Calculated properties

Within DFT (LDA), an atomically thin sheet of rhombohedral NbSTe in R3m (4 ML) is found to have a density of states N(E) averaged over approximately EF ± 0.2 eV of 1.009 states/eV per atom. Within DFT-PBEsol, cubic manganese(II) sulfide (MnS) in Fm-3m (remark: not the ground state) is found to have a density of states N(E) averaged over approximately EF ± 0.2 eV of 0.621 states/eV per atom, a mean Fermi speed of 5.741 10⁵ m/s, a spin polarization near EF of -20.72 % and a maximum local spin moment of 3.830 Bohr magnetons. Experiment gives it an ordered moment of 4.54 μB (for Mn, at 4.2 K, by neutron diffraction). Within DFT-PBEsol, rhombohedral intermetallic TiNbRu4Al2 (10-10) in R-3m (3.7 Å thick) is found to have a density of states N(E) averaged over approximately EF ± 0.2 eV of 0.975 states/eV per atom. Pt2Mo-type MoNi2 was studied in DFT-PBEsol, where its density of states N(E) averaged over approximately EF ± 0.2 eV equals 0.706 states/eV per atom and its mean Fermi speed equals 3.875 10⁵ m/s. Within DFT (LDA), zinc-blende niobium nitride (110) (16.8 Å thick) is found to have a density of states N(E) averaged over approximately EF ± 0.2 eV of 0.484 states/eV per atom. Within DFT (LDA), a (001)-oriented slab of niobium (Nb) (roughly 12 angstroms thick) is found to have a density of states N(E) averaged over approximately EF ± 0.2 eV of 1.315 states/eV per atom. Within DFT-r2SCAN, rhombohedral intermetallic TaW3 (0001) in R-3m (4.6 Å thick) is found to have a density of states N(E) averaged over approximately EF ± 0.2 eV of 1.047 states/eV per atom. orthorhombic Zr6CN5 (010) in Cmmm (20.6 Å thick) was studied in DFT-PBEsol, where its density of states N(E) averaged over approximately EF ± 0.2 eV equals 0.281 states/eV per atom.